1. AlNi₂Ti [Fm-3m]: PBE (remark: without LO-TO splitting) highest zone-center phonon frequency 313 cm⁻¹
2. Sn₃SrBa₂O₉ [P4/mmm]: r2SCAN calculated smallest direct gap 1.868 eV
3. Zn₂PCl [P3m1], +1.5% equibiaxial strain in (0001), other strain components zero: PBE+D3(BJ) calculated band gap 0.00 eV
4. InCuO₂ [P4mm], at a pressure of 8 GPa: PBE volume 11.6 Å³ per atom [expt.: InCuO2 (R-3m) at ambient pressure: volume 13.60 Å³/atom (diffraction)]